Computed values

r2SCAN meta-GGA predicts that V3W5 (space group Im-3m) (+1.5% biaxial strain in the (110) plane) has a min. optical phonon freq. at Γ (imag. as negative) of 146.2 1/cm.
MACE-MPA-0 (machine-learned potential) predicts that K2BeO2 (space group I4/mmm) has a B0 of 31 GPa.
AM05 predicts that Ge2Si3 (space group P63/mmc) has an enthalpy of formation of 0.3 eV per atom.
evGW0@r2SCAN gives SeICl (space group P1) a theoretical minimum vertical band gap of 2.599 eV.
MACE-MPA-0 (machine-learned potential) predicts that Mg3TiAg4 (space group P4/mmm) (remark: without LO-TO splitting) has a highest phonon wavenumber at q = 0 (without LO–TO splitting) of 233 1/cm.
M06-2X predicts that In7PSb6 (space group I-4m2) has a theoretical minimum vertical band gap of 2.392 eV.
HSE06+BSE predicts that MgAl2O4 spinel (-3% biaxial strain in the (110) plane, other dimensions held) has a refractive index at λ = 589 nm from the Bethe–Salpeter equation of 1.757. As measured, unstrained MgAl2O4 (spinel, Fd-3m) has a refractive index of 1.72 (visible light).
vdW-DF3-opt2 gives BaSrAg2S2Se (space group Cm) (remark: doubtful) a harmonic average of the effective mass of holes over crystal directions of 0.789 mₑ.
r2SCAN meta-GGA gives ordered AlP0.5Sb0.5 (space group Pmc21) (-1.2% uniaxial strain along [001]) a min. optical phonon freq. at Γ (imag. as negative) of 57.32 1/cm.
LAK predicts that alpha-TiAu has an enthalpy of formation of -0.4 eV per atom.
vdW-DF-C09 predicts that BaCrF6 (space group R-3) has a DOS near EF (about ±0.2 eV) of 1.002 states/eV per atom, a spin polarization around the Fermi energy of 100 % and a largest single-site spin moment (m_max) of 1.819 μ_B.
DFT (PBEsol) gives ZrSn3O8 (space group Pmmm) an enthalpy of formation of -2.2 eV per atom.
PET-OMAD-S (machine-learned potential) gives Mg2HfO4 (space group Imma) an orientation-averaged phonon thermal conductivity at 300 K of 14.04 W/(m K) and a κl,avg (300 K, no isotope scattering) of 14.26 W/(m K).
r2SCAN meta-GGA gives TaNi2Al (space group Fm-3m) (+1% biaxial strain in the (001) plane) (remark: without LO-TO splitting) a highest phonon wavenumber at q = 0 (without LO–TO splitting) of 315 1/cm.
PET-OMat-S (machine-learned potential) gives ZrAgGa5 (space group P4/mmm) a B0 of 76 GPa.
DFT-LDA predicts that CaSc3N (space group Pm-3m) has a DOS near EF (about ±0.2 eV) of 1.315 states/eV per atom.
PET-OMat-S (machine-learned potential) gives HgGa4P4Te (space group R3m) (-1.2% biaxial strain in the (0001) plane) (remark: without LO-TO splitting) a highest phonon wavenumber at q = 0 (without LO–TO splitting) of 362 1/cm.
MACE-MPA-0 (machine-learned potential) predicts that Ta5Sn (space group Cmmm) has an enthalpy of formation of 0.0 eV per atom.
DFT (PBEsol) gives BaZrIr (space group P4/nmm) an enthalpy of formation of -0.5 eV per atom.
DFT-LDA predicts that Au2AgZn (space group Fm-3m) (at 16 GPa) has a DOS near EF (about ±0.2 eV) of 0.257 states/eV per atom and a Fermi velocity averaged over the Fermi surface of 14.05 10⁵ m/s.
SevenNet-0 (machine-learned potential) predicts that K3LuBi2O8 (space group P-3m1) has a mean atomic volume of 19 Å³/atom.
r2SCAN meta-GGA predicts that TiPd2Sn (space group I4/mmm) has an enthalpy of formation of -0.6 eV per atom.
HSE06 hybrid DFT gives Cs2ZnCl4 (space group I4/mmm) an enthalpy of formation of -1.8 eV per atom. When Cs2ZnCl4 (Pnma) is measured, the formation enthalpy is -1340.5 kJ/mol, or -1.9847 eV/atom (298.2 K, solution calorimetry).
PET-MAD-S 1.6+D3(BJ) (machine-learned potential) gives β-V2O5 (+2.4% uniaxial strain along [100], other dimensions held) (remark: without LO-TO splitting) a highest phonon wavenumber at q = 0 (without LO–TO splitting) of 1059 1/cm. Measurements on unstrained V2O5 (P21/m) find a highest zone-centre phonon of 1017 cm⁻¹ (powder, Raman spectroscopy).
DFT (PBEsol) predicts that Ba2CuAu (space group P63/mmc) (remark: without LO-TO splitting) has a highest phonon wavenumber at q = 0 (without LO–TO splitting) of 148 1/cm.
r2SCAN meta-GGA predicts that K2HSCl (space group P21/m) (on the lattice of K2HSBr) has a mean distance to the closest neighbouring atom of 2.332 Å and an average nearest-neighbor distance at the 9-coordinate Cl site of 3.350 Å.
optB88-vdW+U predicts that VInBiF6 (space group P3) has a largest single-site spin moment (m_max) of 2.753 μ_B.
PET-OMat-S (machine-learned potential) gives Mn2FePt9 (space group P-3m1) a mean atomic volume of 15 Å³/atom.
DFT (PBEsol) predicts that Ca4BiS2I (space group I4/mmm) has a highest Gamma-point phonon wavenumber of the calculated cell of 233.7 1/cm.
DFT-LDA predicts that Ta2Co (space group I4/mcm) has a DOS near EF (about ±0.2 eV) of 0.865 states/eV per atom.
DFT (PBEsol) gives CsNa2CeCl6 (space group R3) (remark: doubtful) a theoretical energy band gap of 0.3 eV.
r2SCAN+D3(BJ) predicts that CaAl2S4 (space group R-3m) has an enthalpy of formation of -1.6 eV per atom.